First-principles data

crystal, symmetry, system, theory, result, measured
BaLa2F8, C2/m, -, HSE06, volume 16.2 Å³/atom, -
Mg1 S3 Te1 Zn3, Cm, -, r2SCAN+rVV10, theoretical band gap 2.31 eV, -
Ag1 Cl1 O4 Pb4, P4/n, -, PBE, volume 23.9 Å³/atom, volume 21.02 Å³/atom (diffraction)
Mn1 Re1 Si1, P-3m1, -, r²SCAN, formation enthalpy -0.24 eV atom⁻¹, -
B4 Mn3 O12, R32, -, PBE, theoretical band gap 1.42 eV, -
Ba3 O9 Tm4, R32, -, r²SCAN, ρ 7.83 g/cm3, -
Cl4 Fe2 Mg1 Te1, C2, "double counting: following, kelvin: 600", PBEsol+DMFT at 600 K, "percentage of magnetic-ion-derived states at the poorer edge of the DMFT gap E_g, reported as 0 if E_g is zero or set by a wide band 61 %", -
MnGaAl, I4/mmm, -, r²SCAN, ρ 5.59 g/cm3; cohesive energy 3.38 eV atom⁻¹; DOS(E_F) 0.332 per eV per atom, -